Simulation summary

- silica [Pccn], +1% isotropic strain within the (100) plane: DFT (LDA) computed VBM–CBM gap 5.5 eV [experiment: unstrained SiO2 (amorphous, fused silica): band gap = 8.9 eV]
- Cu2FP [P-4m2]: DFT-PBE computed VBM–CBM gap 0.0 eV
- rocksalt sodium bromide [Fm-3m], +4.5% biaxial strain parallel to (001), zero out-of-plane strain: DFT-HSE06 computed VBM–CBM gap 5.2 eV [experiment: unstrained NaBr (NaCl structure, Fm-3m): band gap = 7.5 eV]
- Al5AsP4 [Imm2]: PBE+D3(BJ) computed VBM–CBM gap 1.5 eV
- H2KO3PTe [Cm]: DFT (LDA) computed VBM–CBM gap 3.1 eV
- anatase-type SnO2 [I41/amd], +2.4% biaxial strain in the (001) plane: revPBE+D3(BJ) computed VBM–CBM gap 1.4 eV [experiment: SnO2 (P42/mnm): band gap = 3.7 eV (n-type)]
- B2 CoFe: PBE+rVV10L computed VBM–CBM gap 0.0 eV [experiment: CoFe (phase not stated): band gap = 0 eV (metallic, no gap)]
- Al2AsP [P3m1], +2% isotropic strain within the (0001) plane: GW (G0W0 from PBEsol) computed VBM–CBM gap 1.9 eV
- zirconium vanadium nitride ZrVN2 [R-3m], P = 6 GPa: r2SCAN+rVV10 computed VBM–CBM gap 0.0 eV
- Co4GeSi3 [R3], -1.2% biaxial strain in the (10-10) plane: DFT-PBEsol computed VBM–CBM gap 0.0 eV
- GeSSeSn [R3m]: GW (G0W0 from PBE) computed VBM–CBM gap 0.4 eV
- Cl3Si [C2/m]: rev-vdW-DF2 computed VBM–CBM gap 4.9 eV
- Ge2Si [Pnnm]: DFT-PBE computed VBM–CBM gap 0.0 eV
- lanthanum scandium germanide LaScGe [I4/mmm]: DFT-PBE computed VBM–CBM gap 0.0 eV
- barium strontium oxide Ba3SrO4 [Pm-3m], +1.5% strain applied along the [001] axis: HSE06@PBE computed VBM–CBM gap 3.6 eV
- zinc-blende AlP [F-43m]: GW (G0W0 from PBE) computed VBM–CBM gap 2.4 eV [experiment: band gap = 2.45 eV (300 K, indirect)]
- BiNaP2Se6 [P21]: HSE06@PBE computed VBM–CBM gap 2.5 eV
- C3N5Nb8 [Amm2], +1.5% strain applied along the [010] axis: AM05 computed VBM–CBM gap 0.0 eV
- cadmium mercury bromide CdHgBr4, 2D sheet, +0.8% in-plane uniaxial strain perpendicular to the shortest lattice vector: HSE06@PBE computed VBM–CBM gap 3.2 eV
- intermetallic Fe3Ag2Co3Ga2 [P4mm], at the lattice parameters of Fe3Rh2Co3Ga2: RPBE computed VBM–CBM gap 0.0 eV
- intermetallic YGa2 [P6/mmm]: PW91 computed VBM–CBM gap 0.0 eV [experiment: band gap = 0 eV (C32, a metal, no gap)]
- tin molybdenum sulfide SnMoS4 [P-6m2]: DFT-HSE06 computed VBM–CBM gap 0.5 eV
- WSSe [R3m]: GW (G0W0 from PBE) computed VBM–CBM gap 1.1 eV [experiment: WSSe (R3m): optical gap = 1.77 eV (film, 1 layer, 295 K, micro-photoluminescence peak)]
- D022 tantalum trialuminide: DFT (LDA) computed VBM–CBM gap 0.0 eV [experiment: band gap = 0 eV (metallic, no gap)]
- GeIn2O7Si [Cm], shear strain of +6.75% between the [001] and [010] directions: DFT-PBE computed VBM–CBM gap 2.5 eV
- α-silicon nitride, -1.5% isotropic strain within the (0001) plane: HSE06@PBE computed VBM–CBM gap 6.4 eV [experiment: unstrained Si3N4 (P31c): optical gap = 5.6 eV (powder, diffuse reflectance edge)]
- sodium scandium hafnium oxide NaScHf2O6 [Pmm2], at the lattice parameters of NaLuHf2O6: DFT (LDA) computed VBM–CBM gap 2.9 eV
- magnesium cadmium zinc oxide Mg3Cd2Zn3O8 [P3m1], +3% strain applied along the [1-100] axis: DFT-PBE computed VBM–CBM gap 0.7 eV
- α-tin monoxide [P4/nmm], +1.6% strain applied along the [001] axis: DFT (LDA) computed VBM–CBM gap 0.0 eV [experiment: unstrained SnO (P4/nmm): band gap = 0.7 eV (indirect, optical absorption)]
- sodium aluminum telluride NaAlTe2 [I4/mcm], P = 1 GPa: PBE0 computed VBM–CBM gap 2.7 eV
- WC-type molybdenum phosphide, -0.8% strain applied along the [0001] axis: LDA (VWN) computed VBM–CBM gap 0.0 eV [experiment: unstrained MoP (P-6m2): band gap = 0 eV (a metal, no gap)]
- Sr2HfSnO6 [I4/m], on the lattice of Sr2RuSnO6: DFT-PBEsol computed VBM–CBM gap 4.7 eV